Computed values

crystal & space group & system & functional & remark & result & experiment \\
\hline
trigonal TiO$_2$ & P3$_1$21 & - & GFN1-xTB (tight binding) & - & V/N 17.0 Å³/atom & TiO2 (P42/mnm): volume = 10.39 Å³/atom (diffraction) \\
cubic Ba$_2$YPaO$_6$ & Fm-3m & at a pressure of 5 GPa & PET-MAD-S 1.6 (machine-learned potential) & - & V/N 16.4 Å³/atom & - \\
NiAs-type NiBi & P63/mmc & +2% uniaxial strain along [0001], other dimensions held & optB88-vdW & - & calculated band gap 0.00 eV & unstrained NiBi (B8_1, P63/mmc): band gap = 0 eV (a metal, no gap) \\
Ba2ScTaO6 & P4/mmm & -3.6% biaxial strain in the (001) plane, other dimensions held & DFT (PBE) & - & mean nearest-neighbour distance 2.139 angstrom; minimum first-shell distance around Sc 1.991 angstrom; longest Sc bond length in the first coordination shell 2.228 angstrom & - \\
monoclinic ordered AlP$_{0.75}$As$_{0.25}$ & Pm & biaxial ε$_∥$ = +1.5%, (100) plane & HSE06@PBE & - & calculated band gap 2.07 eV & - \\
tetragonal Sr$_2$TiFeO$_6$ & P4/mmm & - & HSEsol & - & maximum local spin moment 3.388 μB & - \\
monoclinic ZnSnN$_2$ & P2$_1$/c & - & SevenNet-l3i5 (machine-learned potential) & - & K$_0$ 122 GPa & - \\
orthorhombic ordered W$_{0.75}$Mo$_{0.25}$S$_2$ & Pmm2 & biaxial ε$_∥$ = -1.5%, (010) plane & optB88-vdW & - & calculated band gap 0.84 eV & W0.75Mo0.25S2 (alloy, P63/mmc): band gap = 2.27 eV (1 layer, 300 K, scanning tunnelling spectroscopy) \\
InGa2Al2Sb5 & Imm2 & +2% biaxial strain in the (100) plane, other dimensions held & PBE+D3(BJ) & - & E$_{strain}$ 8.947 meV atom⁻¹; average in-plane stress (tensile positive) 2.212 GPa & - \\
CaCdHg6S8 & P-42m & - & rSCAN & - & harmonic average of the effective mass of holes over crystal directions 0.224 m_0 & - \\
ZrGe & Fm-3m & - & optB86b-vdW & - & formation energy -0.79 eV per atom & - \\
α-CsPbI3 & Pm-3m & - & SevenNet-0+D3(BJ) (machine-learned potential) & - & V/N 50.0 Å³/atom & CsPbI3 (Pnma): volume = 44.51 Å³/atom (295 K, diffraction) \\
orthorhombic Mn$_3$C & Cmcm & at a pressure of 6 GPa & DFT (PBE) & doubtful & lattice parameter along the a axis 2.605 angstrom; unit cell dimension b 8.261 angstrom; c 6.649 angstrom; crystallographic density D$_x$ 8.208 g/cm³; mean nearest-neighbour distance 1.974 angstrom & Mn3C (Pnma) at ambient pressure: density = 7.53 g/cm³ (X-ray) \\
wurtzite CdSe & P63mc & at 2 GPa & r2SCAN meta-GGA & - & calculated minimum direct energy gap 1.167 eV & CdSe (hexagonal, P63mc) at ambient pressure: band gap = 1.7 eV \\
monoclinic PdCo$_2$ & C2/m & - & MACE-MPA-0 (machine-learned potential) & - & formation energy 0.08 eV per atom & - \\
trigonal CoNi$_2$Cu & P3m1 & - & DFT-LDA & - & DOS within ~0.2 eV of E$_F$ 1.144 states/eV per atom; average electron speed at the Fermi level 2.620 10⁵ m/s; spin polarization near the Fermi level -68.26 %; maximum local spin moment 1.670 μB & - \\